DFT results

Crystal; Space group; Case; expt.; Theory; Remark; Result
Pb2CSn; Ama2; +1.5% biaxial strain in the (001) plane; -; rev-vdW-DF2; -; N(E) within ~0.2 eV of EF 0.338 states/eV per atom
Al5Pt3; Cmmm; in the Pt3Cu5 lattice; -; r²SCAN+SOC; -; N(E) within ~0.2 eV of EF 0.211 states/eV per atom
Ga2Au2LaMg2; R-3m; in the Mg2HfAu2Ga2 lattice; -; DFT-r2SCAN; -; N(E) within ~0.2 eV of EF 0.523 states/eV per atom
PtSnNbS6; R3; -; -; rVV10; -; N(E) within ~0.2 eV of EF 0.432 states/eV per atom
SnPtCd2; Cmc2_1; uniaxial [001] strain of -0.5%; -; optB88-vdW; -; N(E) within ~0.2 eV of EF 0.355 states/eV per atom
In2La6N; Fm-3m; -; -; TM; -; ΔHf -0.62 eV per atom
Co7Ir; P4/mmm; -; -; DFT-PBEsol; -; ΔHf 0.14 eV per atom
Nb2CrFe3; P63/mmc; -; -; DFT-PBEsol; -; computed energy gap 0.00 eV
Sn6AgCu; R-3; -; -; DFT-r2SCAN; -; compression modulus 58 GPa
HgSn2Pb3Te6; C2/m; -; -; DFT-PBEsol; -; ΘD (elastic) 161.6 K
Nb3Ni4; I4/mmm; +0.75% biaxial strain in the (110) plane; -; CHGNet 0.3.0 (machine-learned potential); -; "E_strain 1.141 meV per atom; average in-plane stress (tensile positive) 1.719 GPa"
ordered Mg0.5Zn0.5S; Pmc2_1; uniaxial [010] strain of -1.2%; -; M05-2X; -; computed smallest valence-to-conduction band gap at the same k-point 6.049 eV
2H-TaSe2; -; uniaxial [11-20] strain of -2%; unstrained TaSe2 (P63/mmc): band gap 0 eV (a metal, no gap); HSE06+D3(BJ); -; computed energy gap 0.00 eV
Zr3Te2; I4/mmm; (001)-plane biaxial strain: +3%, cell clamped out of plane; -; rev-vdW-DF2; -; "N(E) within ~0.2 eV of EF 0.617 states/eV per atom; E_strain 26.77 meV per atom; average in-plane stress (tensile positive) 5.511 GPa"
Tl2CuCl2Br2; I4/mmm; +2% biaxial strain in the (110) plane, other dimensions held; -; DFT-PBEsol; -; "N(E) within ~0.2 eV of EF 0.486 states/eV per atom; E_strain 3.810 meV per atom; average in-plane stress (tensile positive) 1.154 GPa"
Pd6PtCr; P4/mmm; -; -; DFT-HSE06; -; ΔHf -0.15 eV per atom
TaTiGe2Si2; F222; -; -; DFT-HSE06; -; computed energy gap 0.00 eV
NiGe; P2_13; uniaxial [111] strain of +2%; -; TPSS; doubtful: the average over energy may be far from the value at the Fermi level itself, and can even change the other way; N(E) within ~0.2 eV of EF 0.415 states/eV per atom
AlGaZn4O7; P6_3/mmc; -; -; DFT (LDA); doubtful: it includes the strain energy of another functional's geometry; ΔHf -2.25 eV per atom
SnBaLi2O4; I-42m; -; -; HLE16; -; "⟨ε∞⟩ 3.097; mean long-wavelength refractive index 1.760; birefringence Δn (ne − no) 0.028"
Te3Se4; C2/m; at p = 3 GPa; -; vdW-DF3-opt2; -; computed energy gap 0.00 eV
BiZnSc; I4/mmm; -; -; PET-MAD-S 1.6 (machine-learned potential); -; "second-order elastic constant C44 37.19 GPa; VRH Poisson's ratio 0.247; polycrystalline longitudinal sound velocity 3.744 km s⁻¹; transverse sound velocity vt of the polycrystalline aggregate 2.171 km s⁻¹; ΘD (elastic) 251.9 K"
HfPt2Se4Te2; Cm; +2% biaxial strain in the (001) plane, other dimensions held; -; rev-vdW-DF2; -; "N(E) within ~0.2 eV of EF 0.229 states/eV per atom; E_strain 7.889 meV per atom; average in-plane stress (tensile positive) 2.614 GPa"
Zr4SeS5Te2; P1; -; -; v2-sregTM; doubtful: the gap is so narrow that the bands may be crossed or inverted; computed smallest valence-to-conduction band gap at the same k-point 0.047 eV